Simulation summary

HfSiO4 (Cmmm), -2.4% biaxial strain in the (010) plane by DFT-PBEsol -> volume 9.7 Å³ per atom; vs measured: unstrained HfSiO4 (I41/amd): volume = 10.73 Å³/atom (diffraction)
USn (P4/mmm) by DFT-PBEsol -> volume 22.5 Å³ per atom
TiPd4Ge3 (I4/mmm) by DFT-HSE06 -> density of electronic states g(E) within roughly 0.2 eV on either side of the Fermi level 0.288 states/eV per atom, G_VRH 23.92 GPa, Hill-averaged Young's modulus 68.13 GPa, elastic tensor component C11 206.4 GPa, elastic tensor component C12 126.3 GPa, elastic tensor component C13 129.2 GPa
InGa₂BAs₄ (R3m) by mBEEF -> density of electronic states g(E) within roughly 0.2 eV on either side of the Fermi level 0.031 states/eV per atom
Y2S2Te (P-3m1) by DFT (LDA) -> direction-averaged hole mass mh (harmonic mean) 0.341 mₑ
C₈H₈Br₄ (P2₁/c), pressure: 1 GPa by r2SCAN+D3(BJ) (remark: without LO-TO splitting) -> highest phonon wavenumber at q = 0 (without LO–TO splitting) 3130 1/cm
HgIn₄P₄S (R3m) by EV93 -> calculated direct band gap 0.943 eV
Pd6AlSn (Amm2) by PET-OMat-S (machine-learned potential) -> E_form -0.57 eV/atom
AgCNO (Pnnm) by DD-r2SCANH -> calculated direct band gap 4.870 eV, median optical excitation energy 11.07 eV
TaNbVWTe₈ (Cm), biaxially strained by +4.5% in the (100) plane, cell otherwise fixed by r2SCAN+rVV10 -> mean NN distance 2.785 Å, shortest V nearest-neighbour distance 2.784 Å, d_max from V to its first coordination shell 2.791 Å
Fe3AlSiGe (P4/nmm) by AM05 -> density of electronic states g(E) within roughly 0.4 eV on either side of the Fermi level 0.678 states/eV per atom
C₈H₂₀Cu₂I₂N₄S₄ (P1̄), pressure: 0.5 GPa by rVV10 -> volume 11.8 Å³ per atom; vs measured: C8H20Cu2I2N4S4 (P-1) at ambient pressure: volume = 12.75 Å³/atom (296 K, diffraction)
Ca₃SnF₂ (Cmcm) by DFT-PBEsol -> E_form -2.30 eV/atom
RbAg₂TlSe₂ (P3̄m1) by GAM -> B0 23 GPa
MgIrRhAl (F4̄3m) by optB88-vdW -> density of electronic states g(E) within roughly 0.2 eV on either side of the Fermi level 0.270 states/eV per atom, average vF 9.272 10⁵ m/s
Cs₆RbKCu₄P₄ (Cm) by PET-OMAD-S (machine-learned potential) (remark: without LO-TO splitting) -> highest phonon wavenumber at q = 0 (without LO–TO splitting) 349 1/cm
ScGaAl₂O₆ (P3̄m1), [0001] axis strained uniaxially by -1.5% by DFT-r2SCAN -> cell parameter a 3.153 Å, unit-cell parameter c 11.48 Å, theoretical density 4.445 g/cc, mean NN distance 1.894 Å, shortest O nearest-neighbour distance 1.820 Å, d_max from O to its first coordination shell 2.097 Å
Ba₄Rh₂AuZn (P6̄m2) by r2SCAN+rVV10 -> volume 37.2 Å³ per atom
Sr₂SH₂ (P3̄m1) by WC -> direction-averaged hole mass mh (harmonic mean) 0.548 mₑ, median optical excitation energy 6.234 eV
PbHgSe2 (Pnma) by SCAN (remark: doubtful: it includes the strain energy of another functional's geometry) -> E_form -0.35 eV/atom
SrPt₂PbGe (P4/nmm) by HLE17 -> density of electronic states g(E) within roughly 0.2 eV on either side of the Fermi level 0.467 states/eV per atom
FeNb2TeS5 (Cm) by DFT (LDA) (remark: doubtful: it includes the strain energy of another functional's geometry) -> E_form -0.96 eV/atom
AgSn₂Sb (P4/mmm) by BEEF-vdW -> density of electronic states g(E) within roughly 0.2 eV on either side of the Fermi level 0.577 states/eV per atom, average vF 9.294 10⁵ m/s
HgMnF₆ (C2/m) by DFT (LDA) -> average electron effective mass 1.45 mₑ